As measured, Pb (Fm-3m) has a bulk modulus of 45.8 GPa. We ran DFT (LDA) on face-centered cubic lead and found that its incompressibility is 52 GPa.

In experiments on AgCl (Fm-3m), the bulk modulus is 44.1 GPa (298 K, adiabatic). We ran revPBE+D3 on B1 silver chloride and found that its incompressibility is 48 GPa.

We ran r²SCAN+D3, Reuss's bound, as under hydrostatic pressure on NbSe3 in P21/m and found that its incompressibility is 42 GPa.

Experiment gives MnWO4 (P2/c) a bulk modulus of 131 GPa (single crystal, high-pressure single-crystal diffraction of Macavei and Schulz). When manganese tungstate (MnWO4) in P2/c is calculated with optB88-vdW, the incompressibility is 131 GPa.

In experiments on KMgF3 (Pm-3m), the bulk modulus is 71.2 GPa (cubic perovskite, high-pressure synchrotron powder x-ray diffraction). When perovskite potassium magnesium fluoride in Pm-3m is calculated with r²SCAN+D4, the incompressibility is 79 GPa.

We ran rev-vdW-DF2 on dioptase (CuSiO3·H2O) and found that its incompressibility is 91 GPa.

In experiments on LaAlO3 (R-3c), the bulk modulus is 195.8 GPa (average of Carpenter et al.'s measured elastic constants). We ran PBE0 on rhombohedral lanthanum aluminate and found that its incompressibility is 201 GPa.

Experimentally, As (R-3m) has a bulk modulus of 63.1 GPa (298 K). We ran revTPSS on gray arsenic and found that its incompressibility is 46 GPa.

We ran HSEsol on LiCrGe2O6 in P2_1/c and found that its incompressibility is 115 GPa.

As measured, HgIn2Te4 (I-42m) has a bulk modulus of 29.9 GPa (defect stannite, single crystal, 77 K, ultrasonic). We ran revTPSS on HgIn2Te4 in I-42m and found that its incompressibility is 24 GPa.

In the lab, CaTe (Fm-3m) shows a bulk modulus of 42 GPa (powder). We ran MS2 on rocksalt calcium telluride and found that its incompressibility is 39 GPa.

In the lab, NaSi3BO8 (P-1) shows a bulk modulus of 68.7 GPa (triclinic feldspar, B ordered in T1o, high-pressure powder X-ray diffraction). When reedmergnerite (NaSi3BO8) is calculated with PBEsol, Reuss's bound, as under hydrostatic pressure, the incompressibility is 63 GPa.

When post-perovskite CaPtO3 is calculated with DFT (LDA), the incompressibility is 183 GPa.

Experiment gives CaMg(CO3)2 (R-3) a bulk modulus of 94.8 GPa (Voigt-Reuss-Hill average of ultrasonic constants). When dolomite calcium magnesium carbonate in R-3 is calculated with rev-vdW-DF2, the incompressibility is 94 GPa.

In the lab, C (Fd-3m) shows a bulk modulus of 442 GPa (diamond). We ran revTPSS on cubic diamond (carbon) and found that its incompressibility is 440 GPa.

Experimentally, Ti2GeC (P63/mmc) has a bulk modulus of 211 GPa (298 K, compression). When Ti2GeC MAX phase in P6_3/mmc is calculated with PET-OMAD, Reuss's bound at 300 K, on a structure that the potential relaxed and DFT didn't, the incompressibility is 149 GPa.

When geversite (platinum diantimonide) is calculated with rVV10, the incompressibility is 95 GPa.

In experiments on NaVSi2O6 (C2/c), the bulk modulus is 114.7 GPa (single crystal, single-crystal XRD in diamond-anvil cell to 11 GPa). When natalyite (NaVSi2O6) is calculated with optB88-vdW, Reuss's bound, as under hydrostatic pressure, the incompressibility is 111 GPa.

Experiment gives ZrB2 (P6/mmm) a bulk modulus of 218 GPa. We ran SCAN on AlB2-type zirconium diboride and found that its incompressibility is 244 GPa.

In the lab, LiNbO3 (R3c) shows a bulk modulus of 112 GPa. When ferroelectric LiNbO3 in R3c is calculated with rev-vdW-DF2, the incompressibility is 114 GPa.

As measured, TlCl (Pm-3m) has a bulk modulus of 24.04 GPa (CsCl type, single crystal, 300 K, adiabatic, ultrasonic pulse). We ran DFT (r2SCAN) on CsCl-type thallium chloride and found that its incompressibility is 28 GPa.

We ran optB88-vdW on CsTi3Bi5 in P6/mmm and found that its incompressibility is 29 GPa.

Experimentally, GaN (P63mc) has a bulk modulus of 207 GPa (wurtzite, single crystal, X-ray diffraction). We ran hybrid DFT (HSE06) on wurtzite gallium nitride in P6_3mc and found that its incompressibility is 199 GPa.

When Ho (P63/mmc) is measured, the bulk modulus is 39.6 GPa. When hcp holmium in P6_3/mmc is calculated with vdW-DF3-opt2, the incompressibility is 44 GPa.